First-principles data

Within r2SCAN, pyrophanite (MnTiO3) (space group R-3) (-3% biaxial strain in the (0001) plane) is found to have a calculated band gap of 1.78 eV. Pb4Sn3Te7 (space group C2/m) (+2% uniaxial strain along [100]) was studied in HSE06@PBE, where its calculated band gap equals 0.59 eV. Co3NiSi8 (space group Cmmm) (+2% uniaxial strain along [010], other dimensions held) was studied in r2SCAN, where its calculated band gap equals 0.00 eV. RuNbB (space group P-62m, #189) was studied in r2SCAN, where its calculated band gap equals 0.00 eV. When RuNbB (Pmma) is measured, the band gap is 0 eV (a metal, no gap).